Compound  Space group  Case  observed  Theory  Calculated E_gap [eV]
IrPt3  P-6m2, hexagonal  -  -  DFT-PBE  0.0
Li2O  Fm-3m, cubic  at 10 GPa  Li2O (Fm-3m) at ambient pressure: band gap 8.0 eV  PBE0@PBE  7.6
zinc-blende BP  F-43m  -  band gap 2.0 eV (300 K)  HSE06@PBE  2.0
MgO  -  -  band gap 7.7 eV (rock salt)  DFT-PBEsol  4.7
NiSi3P4  I-42m, tetragonal  -3% biaxial strain in the (001) plane  -  DFT-r2SCAN  0.3
AuAg2Sn  P-3m1  -  -  DFT-PBEsol  0.0
La2O2Se  P-3m1  +2.25% uniaxial strain along [0001], other dimensions held  -  DFT-PBEsol  2.2
NaInO2  R-3m  -  NaInO2 (rhombohedral delafossite, R-3m): band gap 3.9 eV (powder, diffuse reflectance spectroscopy)  DFT-PBEsol  0.9
B2AsSb  P-4m2, tetragonal  -  -  GW (G₀W₀@PBE)  1.3
ScCu2In  Fm-3m  on the lattice of TiCu2In  -  DFT-PBEsol  0.0
TiSe2  I41/amd, tetragonal  -  TiSe2 (1T, normal state (1x1x1), P-3m1): band gap 0.08 eV (300 K, ARPES)  DFT (LDA)  0.0
MgZn2O3  I-4m2  +1.5% uniaxial strain along [001]  MgZn2O3 (alloy, P63mc): band gap 3.99 eV (film, optical transmission)  GLLB-SC  3.4